Computed values

When TaGaO4 (Cmmm, orthorhombic) is calculated with TASK, the calculated E_gap is 3.25 eV. Experiment gives TaGaO4 (P2/c) a band gap of 4.61 eV (powder, diffuse reflectance). We ran PBEsol on ScAuPd (P4/mmm) and found that its calculated E_gap is 0.00 eV. When C12H8AgN5O3 (C2, monoclinic) is calculated with HSE06+D3(BJ), the calculated E_gap is 3.15 eV. We ran r2SCAN on Mn2Au10AlIn (I4/mmm) (spins ferromagnetic) and found that its calculated E_gap is 0.00 eV. When HoKRb2F6 (I4/m, tetragonal) is calculated with CAM-B3LYP, the calculated E_gap is 10.29 eV. When W2MoSe6 (P-6m2) (+0.75% biaxial strain in the (0001) plane) is calculated with rev-vdW-DF2, the calculated E_gap is 0.93 eV. When TiNbZrS3Se3 (R3) is calculated with vdW-DF-C09, the calculated E_gap is 0.00 eV. We ran WC on CoAgCs2Cl6 (P-3m1, trigonal) and found that its calculated E_gap is 0.84 eV. When Ga4NPAs2 (P-4m2) is calculated with HSE06, the calculated E_gap is 0.75 eV. When AuBiO2 (C2/m) is calculated with HSE06, the calculated E_gap is 1.75 eV. We ran PBEsol+DMFT on HgTi (P4/nmm, tetragonal) and found that its calculated E_gap is 0.00 eV. We ran rev-vdW-DF2 on beta-MoTe2 (0.5 GPa) and found that its calculated E_gap is 0.00 eV. As measured, MoTe2 (1T', P21/m) has an optical gap of 0.06 eV (monolayer, mechanically exfoliated, approximate, FTIR absorption). When ZrSeTe (P-1, triclinic) (cell parameters taken from ReSeTe) is calculated with LDA, the calculated E_gap is 0.00 eV. We ran HSE06 on InSr (R-3m, rhombohedral) (initialized in the CuPt-type phase) and found that its calculated E_gap is 0.00 eV. When Zn4Al6Sr (P-6m2, hexagonal) is calculated with HSE06, the calculated E_gap is 0.00 eV. We ran WC on Sc4C3 (I-43d, cubic) (under biaxial strain of -2.4% in the (110) plane) and found that its calculated E_gap is 0.19 eV. We ran vdW-DF3-opt2 on NbBi3O7 (C222_1, orthorhombic) and found that its calculated E_gap is 2.06 eV. We ran r2SCAN on ordered Sn0.5Ge0.25Si0.25N (I-42m, tetragonal) and found that its calculated E_gap is 0.00 eV. When LiNbFeSn (F-43m) (-0.5% biaxial strain in the (001) plane) is calculated with HSE06, the calculated E_gap is 1.21 eV. We ran HSE06 on AlAgO2 (P6_3/mmc, hexagonal) (under biaxial strain of +1.2% in the (11-20) plane) and found that its calculated E_gap is 2.77 eV. As measured, unstrained AlAgO2 (Pna21) has a band gap of 2.83 eV. We ran HSE06+D3(BJ) on Pt3ZrTeSe7 (P3m1) (+3% uniaxial strain along [11-20]) and found that its calculated E_gap is 0.00 eV. When Mo4TaZr (Cmmm, orthorhombic) is calculated with SCAN, the calculated E_gap is 0.00 eV. When C6H12N2Te4Sn (C2/c, monoclinic) is calculated with r²SCAN+rVV10, the calculated E_gap is 1.78 eV. When AlIn5N3As3 (P3m1, trigonal) is calculated with HSE06, the calculated E_gap is 0.00 eV. When Sr2SeI2 (R-3m, rhombohedral) is calculated with PBEsol+D3(BJ), the calculated E_gap is 2.58 eV. When TaAuF6 (P4_2/mcm, tetragonal) (cell parameters taken from AgTaF6) is calculated with PBEsol, the calculated E_gap is 1.60 eV. We ran HISS on L12 Ga3Sc (Pm-3m, cubic) and found that its calculated E_gap is 0.00 eV. When it is measured, the band gap is 0 eV (a metal, no gap). We ran HSE06 on Ga2ZnO4 spinel and found that its calculated E_gap is 4.35 eV. When Al3PtNi4 (P4/mmm, tetragonal) is calculated with HSE06, the calculated E_gap is 0.00 eV. When AgH4C2N3Se2 (P2_1/c, monoclinic) is calculated with rVV10, the calculated E_gap is 1.83 eV. When zinc-blende MgTe is calculated with HSE06+D3, the calculated E_gap is 3.34 eV. Experiment gives it a band gap of 3.4 eV (zincblende, direct, low temperature). We ran PBEsol+SOC on PuGe3 (P4/mmm, tetragonal) and found that its calculated E_gap is 0.00 eV.